## tetragonal Ag$_{2}$CuSbTe$_{4}$ (I-42m, tetragonal)
DFT (PBEsol) results
E$_{form}$: 0.03 eV atom⁻¹

## SnPt3S8 (C2/m)
r2SCAN+D3(BJ) results
wavenumber of the lowest-lying optical phonon at the Brillouin zone centre (negative if imaginary): 29.78 1/cm

## trigonal Ti$_{2}$S (P-3m1, trigonal)
HSE12+SOC results
calculated band gap E$_{g}$: 0.00 eV
expt.: Ti2S (Pnnm): band gap = 0 eV (metallic, no gap)

## Mg2SrS3 (P-3m1)
PET-OMAD-S (machine-learned potential) results
remark: without LO-TO splitting
highest optical phonon frequency at Γ: 350 1/cm

## hexagonal Ru$_{4}$RhAl (P-6m2, hexagonal)
DFT (r2SCAN) results
c-axis resistivity–mean free path product: 18.80 10⁻¹⁶ Ω m²

## tetragonal Al$_{6}$P$_{5}$As (P-4m2, tetragonal), -1.6% [001] uniaxial strain
PET-MAD-S 1.6 (machine-learned potential) results
V/N: 20.8 Å^3/atom

## rhombohedral Na$_{3}$InCl$_{6}$ (R-3, rhombohedral)
hybrid DFT (HSE06) results
calculated band gap E$_{g}$: 5.10 eV

## rhombohedral B$_{3}$Al$_{2}$N$_{3}$P$_{2}$ (R3m, rhombohedral)
DFT (r2SCAN) results
ρ: 2.999 g/cm3
nearest-neighbor distance averaged over all atoms: 1.756 Å
lattice parameter along the a axis: 2.841 Å
first-shell ⟨d⟩ at the B site: 1.691 Å

## orthorhombic TiHg (Pmma, orthorhombic), in the TiAu lattice
LAK results
density of electronic states g(E) within roughly 0.2 eV on either side of the Fermi level: 1.002 states/eV per atom
average Fermi velocity: 2.480 10⁵ m/s

## tetragonal SrB$_{2}$C$_{2}$ (I4/mcm, tetragonal)
DFT (r2SCAN) results
average lattice thermal conductivity at room temperature: 34.64 W/(m K)
κ$_{L}$ (⊥ c, 300 K): 45.10 W/(m K)
c-axis component of the lattice thermal conductivity tensor at room temperature: 13.72 W/(m K)
average κ$_{L}$ at room temperature (isotopically pure): 37.49 W/(m K)

## tetragonal TiAlN$_{2}$ (P4/mmm, tetragonal)
TASK results
density of electronic states g(E) within roughly 0.4 eV on either side of the Fermi level: 0.248 states/eV per atom

## tetragonal ScHf$_{2}$Cu$_{3}$ (P4/mmm, tetragonal)
hybrid DFT (HSE06) results
density of electronic states g(E) within roughly 0.2 eV on either side of the Fermi level: 0.815 states/eV per atom
Voigt–Reuss–Hill shear modulus: 44.55 GPa
aggregate Young's modulus Y (VRH): 118.0 GPa
elastic stiffness c11: 154.0 GPa
elastic stiffness c12: 89.55 GPa
elastic stiffness c13: 88.68 GPa

## orthorhombic KAuSe (Cmcm, orthorhombic)
DFT (PBEsol) results
V/N: 29.3 Å^3/atom
expt.: volume = 29.27 Å³/atom (diffraction)

## tetragonal SrCaO$_{2}$ (P4/mmm, tetragonal), superlattice period 3 + 3
DFT (PBEsol) results
E$_{form}$: -2.92 eV atom⁻¹

## AuInS2 (R-3m)
DFT (LDA) results
remark: without LO-TO splitting
highest optical phonon frequency at Γ: 432 1/cm

## Zr2Sn (P4/nmm)
DFT (PBEsol) results
V/N: 22.2 Å^3/atom